In2SnS (I-42d), -1.5% biaxial strain in the (001) plane | DFT (r2SCAN) | lowest optical phonon at the zone centre (negative if imaginary) 41.22 cm⁻¹
rhombohedral Sn₂MgPb₂S₅ (R-3m, No. 166) | DFT (r2SCAN) | volume 24.1 Å³ per atom
Zr3Au2Cd (P4/mmm), on the lattice of Zr3Au2In | DFT (r2SCAN) | density of states within about 0.2 eV of the Fermi level 1.091 states/eV per atom | Drude plasma energy (mean over directions) 5.684 eV | Drude plasma energy (in the basal plane) 5.949 eV | Drude plasma energy (along c) 5.113 eV | resistivity times mean free path, ρλ (mean over directions) 7.951 10⁻¹⁶ Ω m² | resistivity times mean free path, ρλ (in the basal plane) 6.919 10⁻¹⁶ Ω m²
epsilon-SnAg₃ | MACE-MPA-0 (machine-learned potential) | volume 19.5 Å³ per atom; vs experimental value: volume = 18.49 Å³/atom (diffraction)
cubic Pd₇Mn (Fm-3m, No. 225) | MACE-MPA-0 (machine-learned potential) (remark: not the ground state) | shear modulus (Hill average) 52.41 GPa | Young's modulus (Hill average) 140.1 GPa | elastic constant C11 180.7 GPa | elastic constant C12 124.5 GPa | elastic constant C44 79.48 GPa | Poisson's ratio (Hill average) 0.337
rhombohedral Ga₇Sb₅As₂ (R3m, No. 160), at 4 GPa | PBE0+SOC | volume 25.5 Å³ per atom
Cs2Pd2PtSe4 (Fmmm) | DFT (PBEsol) | calculated band gap 1.04 eV
orthorhombic AlInO₃ (Pmn2₁, No. 31) | DFT (PBEsol) (remark: doubtful) | hole mass (harmonic mean over directions) 2.898 m_e
HfTiAl2 (P4/mmm), +3% shear strain between [001] and [110] | hybrid DFT (HSE06) | calculated band gap 0.00 eV
orthorhombic ordered In₀.₇₅Ga₀.₂₅Sb₀.₂₅As₀.₇₅ (Amm2, No. 38) | SOGGA11 | formation energy -0.12 eV per atom
rhombohedral ordered ReSTe₀.₇₅Se₀.₂₅ (R3m, No. 160), ε_biax = +0.5% in the (0001) plane | DFT (r2SCAN) | strain normal to the (0001) plane -0.288 %
monoclinic yttrium digermanate (C2/m, No. 12), biaxially strained by +2% in the (001) plane, cell otherwise fixed | DFT (r2SCAN) | energy relative to the unstrained cell 10.39 meV/atom | mean in-plane stress, positive in tension 5.681 GPa
cubic Ni₄CdSc (F-43m, No. 216), in the unit cell of ScMnNi₄ | AM05 | density of states within about 0.2 eV of the Fermi level 0.682 states/eV per atom
TaO (Fm-3m), on the lattice of TaC | hybrid DFT (HSE06) | calculated band gap 0.00 eV
orthorhombic iron monoboride (Cmcm, No. 63), ε_biax = +1.2% in the (001) plane | MACE-MPA-0 (machine-learned potential) | lowest optical phonon at the zone centre (negative if imaginary) 210.3 cm⁻¹
tetragonal Zn₂Ag₂Ca (I4/mmm, No. 139) | DFT (r2SCAN) | formation energy -0.20 eV per atom